Calculated properties

TaGaSn2O6 in P4/mmm by PBEsol (remark: doubtful: it includes the strain energy of another functional's geometry) => energy of formation -1.99 eV/atom
hexagonal tungsten trioxide in P6/mmm by r²SCAN (remark: doubtful: it includes the strain energy of another functional's geometry) => energy of formation -2.22 eV/atom; vs experiment: WO3 (P21/c): formation enthalpy -842.9 kJ/mol
ZrTiC2 in Pmmn by TPSS (remark: doubtful: it includes the strain energy of another functional's geometry) => energy of formation -0.95 eV/atom
InScN2 in Cmmm by PBEsol => energy of formation -0.91 eV/atom
InAuSe2 in P3m1 by LAK (remark: doubtful: it includes the strain energy of another functional's geometry) => energy of formation -0.37 eV/atom
rhombohedral perovskite potassium niobate by PBEsol => energy of formation -2.62 eV/atom; vs experiment: KNbO3 (orthorhombic perovskite, Amm2): formation enthalpy -1336 kJ/mol (powder, 298 K, oxide melt solution calorimetry with thermochemical cycle)
Ni2ZnO4 in Fd-3m by LDA (remark: doubtful: it includes the strain energy of another functional's geometry) => energy of formation -1.23 eV/atom
Fe21Sc2B6 in Fm-3m by PBE => energy of formation -0.24 eV/atom
Cs2AuPI6 in P4/mmm by LDA (remark: doubtful: it includes the strain energy of another functional's geometry) => energy of formation -0.95 eV/atom
Au3Cu3Sn5Bi in P3m1 by PBEsol => energy of formation -0.12 eV/atom
AlIn2PAs2 in Imm2 by PBEsol+D3(BJ) => energy of formation -0.23 eV/atom
AuAgLi3H5 in Imm2 by SevenNet-0 (machine-learned potential) (remark: doubtful: it includes the strain energy of another functional's geometry) => energy of formation -0.13 eV/atom
Ca3Ga2O5Cl2 in I4/mmm by SevenNet-0+D3(BJ) (machine-learned potential) => energy of formation -2.51 eV/atom
NbVCP in R3m by BLYP (remark: doubtful: it includes the strain energy of another functional's geometry) => energy of formation -0.55 eV/atom
Yb2SO in P4/mmm by r²SCAN => energy of formation -2.58 eV/atom
Ti3NbN4 in P4/mmm by SevenNet-l3i5 (machine-learned potential) => energy of formation -1.55 eV/atom